DFT results

SrAlSn (P63/mmc) by DFT-r2SCAN -> formation energy -0.53 eV/atom
Si4Ge3C (P-43m, no. 215) by DFT-PBE -> density of states within about 0.4 eV of the Fermi level 0.098 states/eV per atom
TaSiC2 (P3m1), Ga substituting for Si, 1 in 9 by DFT (LDA) (remark: doubtful: it includes the strain energy of another functional's geometry) -> substitution energy 0.85 eV
LaIrP(110) (I41md, no. 109), 7.3 Å slab by r2SCAN+D3(BJ)-ATM -> density of states within about 0.2 eV of the Fermi level 0.469 states/eV per atom
α-quartz SiO2 (P3221, no. 154), N dopant on an O site (NO), 1-in-18 replacement by DFT (LDA) -> net spin moment of the cell 1 μB, largest spin moment on one atom 0.503 μB
NiPt3Si4 (Pm, no. 6) by r2SCAN+rVV10 -> density of states within about 0.4 eV of the Fermi level 0.258 states/eV per atom
ScAlO3(11-20) (R3c, no. 161), 7.7 Å slab by r2SCAN+D3(BJ) -> ionization potential 6.84 eV
Cd4SnSiO8 (F-43m, no. 216) by revTPSS -> calculated gap between filled and empty levels 0.434 eV
ordered Sc0.5In0.5N (Pmm2, no. 25), neutral In-on-Sc antisite defect (InSc) (site 3 of 3), 24-atom cell, μi = μi(pure element) by DFT-r2SCAN -> formation energy 4.31 eV
NbS2 (P63/mmc, no. 194) by DFT (LDA) -> density of states within about 0.2 eV of the Fermi level 0.851 states/eV per atom
orthorhombic GeS (Pnma), sheet, 3 layers by PBE0@PBE -> electron affinity 2.98 eV [experimental value: GeS (Pnma): electron affinity = 4.11 eV (photoemission ionisation energy minus band gap)]
RbAlGeO4 (P63) by DFT-PBE (remark: doubtful) -> hole mass (harmonic mean over directions) 2.403 m_e
tetragonal LaNbO4, Zr dopant on a La site (ZrLa), 1-in-4 replacement by DFT-PBE -> lattice constant c 11.37 Å, mean distance from the doped site to its 8 nearest neighbours 2.272 Å, change in volume per atom -7.392 %
LaRu3SiGe (P63/mmc, no. 194) by DFT (LDA) -> density of states within about 0.4 eV of the Fermi level 0.857 states/eV per atom
GeC2Si5 (Amm2) by DFT-PBEsol -> density of states within about 0.4 eV of the Fermi level 0.179 states/eV per atom, energy of mixing from Ge3Si5 and C3Si5 in the Amm2 structure 157.9 meV/atom
TiSnS3Se (P3m1, no. 156), neutral vacancy on the S sublattice (VS) (site 2 of 3), 24 atoms per supercell by PBE+D3(BJ) (remark: doubtful: the moment doesn't fit the electron count, so bands are partly filled on this k-mesh) -> net spin moment of the cell 1.836 μB, largest spin moment on one atom 0.406 μB
CaN2(100) (I4/mmm, no. 139), 5.4 Å slab by DFT-PBE -> work function 2.60 eV
orthorhombic CrVO4 (Cmcm, no. 63) by WC -> magnetic moment 0.50 μB/atom
PdNi2(100) (Immm, no. 71), 4.0 Å slab by MEAM (force field) -> surface energy 1.76 J/m2
cubic GaAs(110), 16.1 Å slab by DFT-PBEsol -> ionization potential 4.93 eV [experimental value: ionisation energy = 5.47 eV ((110) face)]
LiGaSe2, thin (11-20)-oriented layer, film thickness ~8 Å, plane indexed on the ordered lattice, Te replacing the outermost Se atoms by DFT-HSE06 -> calculated smallest direct gap 2.129 eV
Sn2SiGeS8, sheet by HSE06@PBE -> electron affinity 5.52 eV
hcp Mg(0001) (P63/mmc, no. 194), 10.3 Å slab by PBE+D3(BJ) -> work function 3.78 eV [experimental value: work function = 3.84 eV (hcp, (0001) face)]
W2CuAl5 (Cmmm, no. 65), Li dopant on a Cu site (LiCu), +1.6% biaxial strain in the (110) plane, 1/4 doping by DFT-PBE -> density of states within about 0.4 eV of the Fermi level 0.191 states/eV per atom